Calculated properties

Q: What does HSE03 give for wurtzite zinc telluride [P63mc, hexagonal]?
A: The theoretical smallest direct gap is 2.119 eV.
When ZnTe (P63mc) is measured, the band gap is 2.3 eV (nanostructure, micro-photoluminescence of single nanowires at room temperature).

Task: estimate the GW (G₀W₀@PBE) result for ordered Hf0.75Ti0.25O2 [P-42m, tetragonal] (in the unit cell of Hf3ZrO8).
Answer: theoretical smallest direct gap 5.433 eV